Computed values

Task: estimate the hybrid DFT (HSE06) result for the point defect V$_{\mathrm{Al}}^{0}$ (site 2 of 2) in Ir$_5$GaAl$_4$ (space group P4/mmm, No. 123) (pure-element reservoirs, 40-atom supercell) (remark: doubtful: it includes the strain energy of another functional's geometry).
Answer: formation energy 1.78 eV

Task: estimate the r²SCAN+SOC result for the point defect Nb$_{\mathrm{Ti}}^{0}$ in TiNbMo$_2$ (space group F-43m, No. 216) (32-atom supercell).
Answer: density of states within about 0.4 eV of the Fermi level 1.016 states/eV per atom

Task: estimate the DFT (PBEsol) result for the point defect Y$_{\mathrm{Bi}}^{0}$ in Y$_2$Ge$_2$Bi (space group P4/mbm, No. 127) (pure-element reservoirs, 30-atom supercell).
Answer: formation energy -1.10 eV

Q: What does DFT (r2SCAN) give for the point defect Se$_{\mathrm{Te}}$ (next to 1 Ag and 2 In) in AgIn$_5$Te$_8$ (space group P-42m, No. 111) (substituted fraction x = 1/16)?
A: The calculated widest gap near the Fermi level is 0.615 eV and the calculated gap between filled and empty levels is 0.615 eV.
When undoped AgIn5Te8 (P-42m) is measured, the band gap is 1.11 eV (optical).